Calculated properties

formula & space group & experimental value & theory & remark & calculated band-gap energy (incl. SOC) [eV] \\
\hline
NiRuRhPt & I-4m2 & - & DFT-r2SCAN & - & 0.00 \\
Sr$_2$Pd$_6$AuSb & C2/m & - & DFT-HSE06 & - & 0.00 \\
TiOs$_3$Be$_8$ & P3m1 & - & DFT-r2SCAN & - & 0.00 \\
Na$_2$IrN & P-3m1 & - & DFT-HSE06 & - & 0.00 \\
Tl$_3$YbSe$_3$ & P2$_1$/m & - & r2SCAN+rVV10 & - & 0.00 \\
Tl$_4$Tb$_3$ErS$_8$ & R-3m & - & DFT-HSE06 & 4f levels left out & 1.90 \\
Sc$_4$SiTe$_2$Se & P2/m & - & DFT-HSE06 & - & 0.00 \\
YbAgSb & Pnma & - & DFT-r2SCAN & - & 0.00 \\
LaAuZn11 & C2/m & - & DFT-r2SCAN & - & 0.00 \\
CaNi$_4$Sn$_2$ & I4/mcm & - & DFT-r2SCAN & - & 0.00 \\
Ba$_2$IrPtN & P4/mmm & - & DFT-HSE06 & - & 0.00 \\
MgRh14Ir & P4/mmm & - & DFT-r2SCAN & - & 0.00 \\
Tl$_8$Br$_4$Cl$_3$F & C2/m & - & r2SCAN+rVV10 & - & 1.76 \\
Ta$_2$CoAl$_3$ & P6$_3$/mmc & - & DFT-r2SCAN & - & 0.00 \\
La$_4$AgTe$_2$Se & P2/m & - & r2SCAN+rVV10 & - & 0.00 \\
SbAs (antimony arsenide) & C2/m & SbAs (R3m): band gap = 0 eV (metallic, no gap) & DFT-HSE06 & - & 0.00 \\